[PBE] Sr2HfZrO6 (Fm-3m), at 5 GPa: atomic volume = 13.9 Å³/atom
[r2SCAN+D3(BJ)] c-BAs: atomic volume = 13.5 Å³/atom; vs experiment: volume 13.63 Å³/atom (diffraction)
[PET-OMAD-S (machine-learned potential)] CdO (P63/mmc): atomic volume = 13.2 Å³/atom; vs experiment: CdO (Fm-3m): volume 12.95 Å³/atom (diffraction)
[PET-OMat-S (machine-learned potential)] rock-salt ZrN (Fm-3m), +1% uniaxial strain along [111]: atomic volume = 12.2 Å³/atom; vs experiment: unstrained ZrN (Fm-3m): volume 11.99 Å³/atom (diffraction)
[PET-OMat-S+D3(BJ) (machine-learned potential)] ZrCl4 (P2/c), -1.2% biaxial strain parallel to (001): atomic volume = 27.2 Å³/atom; vs experiment: unstrained ZrCl4 (P2/c): volume 27.82 Å³/atom (diffraction)
[PET-OMat-S (machine-learned potential)] HfS2 (Fm-3m): atomic volume = 20.2 Å³/atom
[LDA] FeSi-type OsSi (P213): atomic volume = 13.1 Å³/atom; vs experiment: volume 13.22 Å³/atom (diffraction)
[PET-MAD-S 1.6 (machine-learned potential)] Cd5Pb3Te8 (Cm): atomic volume = 36.0 Å³/atom
[PBE+U] Ba2ZrTiO6 (Fm-3m): atomic volume = 14.2 Å³/atom
[LDA] TaVS5 (Pm), at 2.5 GPa: atomic volume = 18.6 Å³/atom
[PET-MAD-S 1.6 (machine-learned potential)] corundum-type Mg4Ta2O9 (P-3c1): atomic volume = 10.7 Å³/atom; vs experiment: volume 10.82 Å³/atom (diffraction)
[PBE] W2PtNi (Pmmm), +1% biaxial strain parallel to (001): atomic volume = 14.8 Å³/atom
[r2SCAN+D3(BJ)] In3Ga5Se6S2 (P3m1), +1% biaxial strain parallel to (0001): atomic volume = 25.9 Å³/atom
[MACE-MPA-0 (machine-learned potential)] Sc2InN3 (C2/m), C2/m order with 44% unlike pairs: atomic volume = 11.9 Å³/atom
[PBEsol] MgZnSc4O8 (F-43m), -1.2% uniaxial strain parallel to [001]: atomic volume = 11.8 Å³/atom
[PBEsol+D3] cubic AlBiO3, at 5 GPa: atomic volume = 10.3 Å³/atom
[PBE] CrZr2N3 (I4/mmm): atomic volume = 11.4 Å³/atom
[PBE+D3(BJ)] CaF2 (Fm-3m), -0.75% uniaxial strain along [110]: atomic volume = 13.6 Å³/atom; vs experiment: unstrained CaF2 (Fm-3m): volume 13.59 Å³/atom (diffraction)
[PBEsol] Mg14CdSb (P-6m2): atomic volume = 22.2 Å³/atom
[LDA] Nb2Cr2CN (P4mm), -4.5% uniaxial strain parallel to [100]: atomic volume = 10.7 Å³/atom
[PET-OMat-S (machine-learned potential)] SnSi7C4Ge4 (P3m1), -1.6% biaxial strain parallel to (0001): atomic volume = 16.0 Å³/atom
[WC] CuAlC2O6 (R-3), -0.75% biaxial strain in the (0001) plane: atomic volume = 8.9 Å³/atom
[r²SCAN] Nb2RuPt (P4/mmm): atomic volume = 16.0 Å³/atom
[PBEsol] Nb2O5 (Cmmm): atomic volume = 13.8 Å³/atom; vs experiment: Nb2O5 (C2/c): volume 11.91 Å³/atom (diffraction)